First-principles data

NaRbSe in P4/nmm, No. 129 / DFT (PBEsol) / frequency of the lowest Γ-point optical mode (negative values denote imaginary frequencies): -79.96 cm^-1 / average high-frequency dielectric constant: 4.263 / static refractive index n(0) averaged over directions: 2.065
ordered Sc$_{0.25}$In$_{0.25}$Al$_{0.5}$N in C2/m, No. 12 / DFT (PBEsol) / frequency of the lowest Γ-point optical mode (negative values denote imaginary frequencies): 163.8 cm^-1 / average high-frequency dielectric constant: 7.522 / average lattice thermal conductivity at 300 K: 12.21 W/(m·K) / directionally averaged lattice thermal conductivity at 300 K without isotope scattering: 12.22 W/(m·K) / static refractive index n(0) averaged over directions: 2.743
TiNbGaAl in Pmmm, +2% biaxial strain in the (100) plane / DFT (PBEsol) / frequency of the lowest Γ-point optical mode (negative values denote imaginary frequencies): 159.6 cm^-1
VPt in Cmmm / r2SCAN meta-GGA / frequency of the lowest Γ-point optical mode (negative values denote imaginary frequencies): -45.40 cm^-1
β-Si$_{3}$N$_{4}$, +0.5% biaxial strain in the (0001) plane / r2SCAN meta-GGA / frequency of the lowest Γ-point optical mode (negative values denote imaginary frequencies): 188.2 cm^-1 / average lattice thermal conductivity at 300 K: 200.8 W/(m·K) / κ$_{lat}$ ⊥ c at 300 K: 140.8 W/(m·K) / lattice thermal conductivity in the c direction at 300 K: 320.8 W/(m·K) / directionally averaged lattice thermal conductivity at 300 K without isotope scattering: 211.5 W/(m·K) [lab value: unstrained Si3N4 (P63/m): thermal conductivity 29 W/(m K) (ceramic, hot-pressed sintered body), thermal conductivity 69 W/(m K) (in the basal plane, 300 K), thermal conductivity 180 W/(m K) (along c, 300 K)]
ordered Si$_{0.25}$Ge$_{0.75}$ in R$\bar{3}$m, No. 166 / GFN1-xTB (tight binding) / frequency of the lowest Γ-point optical mode (negative values denote imaginary frequencies): 46.03 cm^-1
V$_{2}$Cu in P2$_{1}$/m, No. 11 / HSE06 hybrid DFT / frequency of the lowest Γ-point optical mode (negative values denote imaginary frequencies): 87.60 cm^-1
CdI2-type SiS$_{2}$, -1% uniaxial strain along [11-20] / optB88-vdW / frequency of the lowest Γ-point optical mode (negative values denote imaginary frequencies): 224.5 cm^-1
ordered W$_{1.5}$Mo$_{0.5}$Ru in Cmmm, No. 65 / DFT (PBEsol) / frequency of the lowest Γ-point optical mode (negative values denote imaginary frequencies): -56.27 cm^-1
Ta$_{4}$Mo$_{3}$ in P6/mmm, No. 191 / AM05 / frequency of the lowest Γ-point optical mode (negative values denote imaginary frequencies): 95.76 cm^-1
In$_{2}$S in Cmcm, No. 63, -3% biaxial strain in the (001) plane / DFT (PBEsol) / frequency of the lowest Γ-point optical mode (negative values denote imaginary frequencies): -28.58 cm^-1
half-Heusler LiZnP, -2% biaxial strain in the (111) plane / DFT (PBEsol) / frequency of the lowest Γ-point optical mode (negative values denote imaginary frequencies): 237.6 cm^-1
BaMgCu in P4/nmm, No. 129, on the lattice of BaMgAu / r2SCAN meta-GGA / frequency of the lowest Γ-point optical mode (negative values denote imaginary frequencies): 46.28 cm^-1
CaAuSi in P4/nmm / DFT (PBEsol) / frequency of the lowest Γ-point optical mode (negative values denote imaginary frequencies): 56.14 cm^-1 / phonon-limited in-plane resistivity ρ$_{ab}$ at 300 K: 39.16 μΩ·cm / phonon contribution to the c-axis resistivity at 300 K: 79.48 μΩ·cm / EPC constant λ: 0.541 / conduction-electron mean free path at 300 K: 3.856 nm
MgCd2F6 in P-31m, on the lattice of MgZn2F6 / DFT (PBEsol) / frequency of the lowest Γ-point optical mode (negative values denote imaginary frequencies): -90.08 cm^-1 / average high-frequency dielectric constant: 2.574 / static refractive index n(0) averaged over directions: 1.604 / birefringence n$_{∥}$ − n$_{⊥}$ relative to the optic axis: -0.038
Ta$_{3}$As in Pm$\bar{3}$n, No. 223, on the lattice of V3As / HSE06 hybrid DFT / frequency of the lowest Γ-point optical mode (negative values denote imaginary frequencies): 161.5 cm^-1
Ga2SeSTe in Cc / HISS / frequency of the lowest Γ-point optical mode (negative values denote imaginary frequencies): 49.26 cm^-1
ZrTaSi in P4/nmm, No. 129 / DFT (PBEsol) / frequency of the lowest Γ-point optical mode (negative values denote imaginary frequencies): 132.2 cm^-1 / phonon-limited in-plane resistivity ρ$_{ab}$ at 300 K: 12.23 μΩ·cm / phonon contribution to the c-axis resistivity at 300 K: 35.64 μΩ·cm / EPC constant λ: 0.234 / conduction-electron mean free path at 300 K: 11.04 nm
YNbO4 in I41/amd / r2SCAN meta-GGA / frequency of the lowest Γ-point optical mode (negative values denote imaginary frequencies): 87.31 cm^-1 / average high-frequency dielectric constant: 3.771 / static refractive index n(0) averaged over directions: 1.942 / birefringence n$_{∥}$ − n$_{⊥}$ relative to the optic axis: 0.146
β-WP$_{2}$, -1% biaxial strain in the (100) plane / MACE-MPA-0 (machine-learned potential) / frequency of the lowest Γ-point optical mode (negative values denote imaginary frequencies): 104.4 cm^-1
ordered Si$_{0.5}$Ge$_{0.125}$Sn$_{0.375}$ in Pmm2, No. 25, -0.8% biaxial strain in the (010) plane / HSE06 hybrid DFT / frequency of the lowest Γ-point optical mode (negative values denote imaginary frequencies): 68.88 cm^-1
Na$_{2}$SrCdCl$_{6}$ in Fm$\bar{3}$m, No. 225 / r2SCAN meta-GGA / frequency of the lowest Γ-point optical mode (negative values denote imaginary frequencies): -94.41 cm^-1 / average high-frequency dielectric constant: 2.506 / static refractive index n(0) averaged over directions: 1.583 / birefringence n$_{∥}$ − n$_{⊥}$ relative to the optic axis: 0.000
4Hb-TaS$_{2}$ / r2SCAN+D3(BJ) / frequency of the lowest Γ-point optical mode (negative values denote imaginary frequencies): 19.47 cm^-1
Mg2HgZnS4 in P3m1 / DFT (PBEsol) / frequency of the lowest Γ-point optical mode (negative values denote imaginary frequencies): 29.16 cm^-1
GeSi2 in Imma, -0.5% uniaxial strain along [010] / DFT (PBEsol) / frequency of the lowest Γ-point optical mode (negative values denote imaginary frequencies): 96.96 cm^-1 / average lattice thermal conductivity at 300 K: 46.80 W/(m·K) / directionally averaged lattice thermal conductivity at 300 K without isotope scattering: 51.78 W/(m·K)
VBiO$_{5}$ in C2/c, No. 15, +1.5% biaxial strain in the (001) plane, other dimensions held / DFT (PBEsol) / frequency of the lowest Γ-point optical mode (negative values denote imaginary frequencies): 39.00 cm^-1
TaIr$_{2}$Cu in I4/mmm, No. 139 / DFT (PBEsol) / frequency of the lowest Γ-point optical mode (negative values denote imaginary frequencies): 136.8 cm^-1 / phonon-limited in-plane resistivity ρ$_{ab}$ at 300 K: 16.55 μΩ·cm / phonon contribution to the c-axis resistivity at 300 K: 7.214 μΩ·cm / EPC constant λ: 0.323 / conduction-electron mean free path at 300 K: 8.253 nm
ZrSn$_{2}$S$_{3}$Se$_{3}$ in P3m1, No. 156 / rVV10 / frequency of the lowest Γ-point optical mode (negative values denote imaginary frequencies): 22.08 cm^-1
ordered BeSn$_{0.5}$Ge$_{0.5}$P$_{2}$ in I$\bar{4}$, No. 82, -0.5% biaxial strain in the (001) plane / HSE06 hybrid DFT / frequency of the lowest Γ-point optical mode (negative values denote imaginary frequencies): 122.3 cm^-1
NbRuO$_{4}$ in Cmmm, No. 65 / CHGNet 0.3.0 (machine-learned potential) / frequency of the lowest Γ-point optical mode (negative values denote imaginary frequencies): -141.4 cm^-1
ordered CsK$_{1.5}$Na$_{0.5}$H$_{2}$F in C2, No. 5 / DFT (PBEsol) / frequency of the lowest Γ-point optical mode (negative values denote imaginary frequencies): -53.66 cm^-1 / average high-frequency dielectric constant: 2.709 / static refractive index n(0) averaged over directions: 1.646
VSe in P63/mmc, -2.4% biaxial strain in the (0001) plane / MACE-MPA-0 (machine-learned potential) (remark: not the ground state) / frequency of the lowest Γ-point optical mode (negative values denote imaginary frequencies): 158.9 cm^-1